Simulation summary

tetragonal Cs₂TeCl₄I₂ (space group #139), 3 GPa by r2SCAN → average volume per atom 32.4 Å3/atom
tetragonal TiCuGeSi (space group #129) by HSEsol → average volume per atom 13.9 Å3/atom
tetragonal Pt₃RhCu₂Al₆ (space group #107), (001) in-plane biaxial strain of +1% by N12 → average volume per atom 13.8 Å3/atom
zinc-blende GaSb, (110) in-plane biaxial strain of +3% by r2SCAN+D4 → average volume per atom 29.8 Å3/atom
NaCl-type AlP by GFN1-xTB (tight binding) → average volume per atom 17.4 Å3/atom
wurtzite ZnTe (space group P63mc), +3% uniaxial strain along [0001] by MACE-MPA-0 (machine-learned potential) → average volume per atom 30.4 Å3/atom [observed: unstrained ZnTe (P63mc): volume 27.59 Å³/atom (diffraction)]
InAlSb2 (space group P-4m2) by revTPSS → average volume per atom 32.1 Å3/atom
TiRu4Zn2Ge (space group P4/mmm) by PBEsol → average volume per atom 13.4 Å3/atom
BaGeF6 (space group Fm-3m) by PBEsol → average volume per atom 20.9 Å3/atom [observed: BaGeF6 (R-3m): volume 13.63 Å³/atom (diffraction)]
trigonal BaInBi (space group #156) by LDA → average volume per atom 34.8 Å3/atom
tetragonal Sc₄Ta₄Sn₃Ge (space group #107) by PET-OMat-S (machine-learned potential) → average volume per atom 21.0 Å3/atom
tetragonal FrTl₂NbS₄ (space group #121), +0.8% uniaxial deformation along [110] by PET-MAD-S 1.6+D3(BJ) (machine-learned potential) → average volume per atom 31.3 Å3/atom
rhombohedral InGa₅BSb₇ (space group #160) by r2SCAN+SOC → average volume per atom 28.2 Å3/atom
tetragonal ZrVAl₂ (space group #123) by HSE06 → average volume per atom 16.5 Å3/atom
In4S2Te3Se (space group P1), +1% biaxial strain in the (010) plane by PBEsol → average volume per atom 31.4 Å3/atom
rhombohedral CsNa₂As (space group #166) by PBEsol → average volume per atom 33.4 Å3/atom
tetragonal ZrRuAu₂ (space group #123) by PET-OMat-S (machine-learned potential) → average volume per atom 17.2 Å3/atom
tetragonal Au₂AgIn₂Sn (space group #115) by PET-OMAD-S (machine-learned potential) → average volume per atom 22.6 Å3/atom
orthorhombic GaInNAs (space group #31), (001) in-plane biaxial strain of -3% by PET-OMat-S (machine-learned potential) → average volume per atom 18.9 Å3/atom
trigonal Pb₆SSe₄Te (space group #156) by PBEsol → average volume per atom 28.7 Å3/atom
rhombohedral Sn₅SSe₃Te (space group #160), +1.5% uniaxial deformation along [0001] by SG4 → average volume per atom 26.4 Å3/atom
TiMoRu3Ir3 (space group P4mm) by r2SCAN → average volume per atom 14.2 Å3/atom
tetragonal PbCd₄SeTe₄ (space group #139) by PBEsol → average volume per atom 27.2 Å3/atom
cubic MnZrF₆, (001) in-plane biaxial strain of -0.5% by PBE0 → average volume per atom 17.4 Å3/atom
rhombohedral YZnAsO (space group #166) by PBEsol → average volume per atom 17.0 Å3/atom
NbF4 (space group I4/mmm), +1% uniaxial strain along [100] by vdW-DF-cx → average volume per atom 13.7 Å3/atom
cubic Lu₃GaC (space group #221) by PET-OMat-S (machine-learned potential) → average volume per atom 21.0 Å3/atom
rhombohedral MgZnGa₄O₈ (space group #160) by r2SCAN → average volume per atom 10.2 Å3/atom
TaPt (space group P4/mmm) by PET-OMAD-S (machine-learned potential) → average volume per atom 15.9 Å3/atom
orthorhombic PbZnS₂ (space group #31), 2 GPa by rVV10 → average volume per atom 24.4 Å3/atom
InPbI2Br (space group Cm) by PBEsol → average volume per atom 39.1 Å3/atom
tetragonal RhCu (space group #129) by TM → average volume per atom 12.6 Å3/atom